DFT results

crystal, symmetry, system, measured, theory, remark, result
cubic Sr2RuH6, Fm-3m, (001) in-plane biaxial strain of +1%, unstrained Sr2RuH6 (Fm-3m): volume 12.19 Å³/atom (diffraction), PBEsol, -, V/N 12 Å³/atom
trigonal Mg2HgZn3O6, P3m1, -, -, AM05, doubtful: the gap is so narrow that the bands may be crossed or inverted, theoretical band gap E_g 0.0 eV
RbInF2Cl2, P4/mmm, on the lattice of CsInF2Cl2, -, RS-DDH, -, absorption edge at α = 10 μm⁻¹ 7.611 eV; spectral reflectance at 589 nm 3.945 %; n at 589 nm 1.496; imaginary part of the refractive index at 589 nm 0.000; n at 193 nm 1.642; imaginary part of the refractive index at 193 nm 0.000
tetragonal ScNi2Ga2, I4/mmm, -, -, PBEsol, -, theoretical band gap E_g 0.0 eV
cubic Ni3Si, Pm-3m, -, "band gap 0 eV (metallic, no gap)", HSE12s, -, theoretical band gap E_g 0.0 eV
MgCdHg2Te4, I-42m, -, -, PBEsol, -, theoretical minimum direct energy gap 0.278 eV
GeGa2O4, Ama2, -2% biaxial strain in the (010) plane, -, GFN1-xTB (tight binding), -, V/N 15 Å³/atom
orthorhombic ZrSn2, Cmcm, -, -, HSE06, -, bulk modulus B 92 GPa